Si4Ge3Sn (Pm, No. 6), -2% equibiaxial strain in (001) by GFN1-xTB (tight binding) -> ΔE vs. the undeformed cell 7.928 meV atom⁻¹, average in-plane stress (tensile positive) -2.484 GPa
LiBaBi (P-62m), -1% uniaxial strain along [0001] by SevenNet-0 (machine-learned potential) -> ΔE vs. the undeformed cell 0.331 meV atom⁻¹, tension-positive uniaxial stress -0.291 GPa
Nb2ZrN3 (P2/m, No. 10) by GGA-PBE (remark: doubtful: it includes the strain energy of another functional's geometry) -> E_form -1.25 eV atom⁻¹
Zr3N4 (trizirconium tetranitride) (Fd-3m, No. 227) by PET-OMat-S+D3(BJ) (machine-learned potential) -> volume 13.5 A^3/atom; vs experiment: Zr3N4 (I-43d): volume = 10.94 Å³/atom (diffraction)
AgCrHfS4 (P2/m), +1.6% uniaxial strain along [100] by GGA-PBEsol -> calculated electronic band gap 0.00 eV
ZrSiC2 (P63mc, No. 186) by PET-OMAD-S (machine-learned potential) (remark: without LO-TO splitting) -> highest optical phonon frequency at Γ 781 cm-1
Al2GaN3 (P3m1, No. 156) by PET-MAD-S 1.6 (machine-learned potential) -> volume 10.7 A^3/atom
Al2SeS (P-3m1, No. 164) by HSE06+D3(BJ)-ATM -> calculated electronic band gap 1.93 eV
CaHoCo2Si4 (Immm) by GGA-PBE -> volume 16.2 A^3/atom
AlBiFe2O6 (R3, No. 146) by GGA-PBE (remark: doubtful: it includes the strain energy of another functional's geometry) -> E_form -1.58 eV atom⁻¹
BeZn4Te5 (I-4m2) by vdW-DF-cx -> me* 0.10 mₑ
Cr4S3Se3 (R3), +1.6% uniaxial strain along [0001] by GGA-PBEsol -> magnetic moment per atom 0.00 μB per atom
CsRbFe4As4 (Cmmm, No. 65), -1.2% equibiaxial strain in (100) by GGA-PBEsol -> magnetic moment per atom 0.31 μB per atom
In4GaPSb4 (Cm, No. 8), -2% equibiaxial strain in (010) by GGA-PBE -> ΔE vs. the undeformed cell 7.677 meV atom⁻¹, average in-plane stress (tensile positive) -1.747 GPa
ZrTiO4 (I-4m2) by GGA-PBE (remark: without LO-TO splitting) -> highest optical phonon frequency at Γ 635 cm-1; vs experiment: ZrTiO4 (zirconium titanate, Zr/Ti disordered, Pbcn): highest zone-centre phonon = 790 cm⁻¹ (powder, Raman spectroscopy)
HfSnO4 (P2/c, No. 13) by GGA-PBEsol -> hole conductivity effective mass (directional harmonic mean) 2.078 mₑ
In2PAs (Fdd2, No. 43) by HSE06@PBE -> calculated electronic band gap 0.79 eV
In2GaAl3Sb6 (P3m1) by PET-OMat-S (machine-learned potential) (remark: without LO-TO splitting) -> highest optical phonon frequency at Γ 306 cm-1
wurtzite BP (P63mc), +1.5% uniaxial strain along [11-20] by MACE-MPA-0 (machine-learned potential) (remark: without LO-TO splitting) -> highest optical phonon frequency at Γ 506 cm-1; vs experiment: unstrained BP (zinc blende, F-43m): highest zone-centre phonon = 794 cm⁻¹ (300 K, Raman scattering)
La2O2Bi2Se3S, sheet by HSE -> calculated electronic band gap 1.11 eV
Ta2NbWAl12 (Pmmm, No. 47), at 5 GPa by GGA-PBEsol -> electronic density of states near the Fermi level (within about 0.4 eV) 0.229 states/eV per atom
Na2AuInP2 (P-4m2, No. 115) by MS2 -> volume 20.8 A^3/atom
CuCo2AlO4 (C2/m, No. 12), +1.5% equibiaxial strain in (001) by GGA-PBE -> electronic density of states near the Fermi level (within about 0.2 eV) 0.357 states/eV per atom, ΔE vs. the undeformed cell 4.626 meV atom⁻¹, average in-plane stress (tensile positive) 4.639 GPa
PbCu2S2 (I4/mmm) by GGA-PBEsol (remark: without LO-TO splitting) -> highest optical phonon frequency at Γ 291 cm-1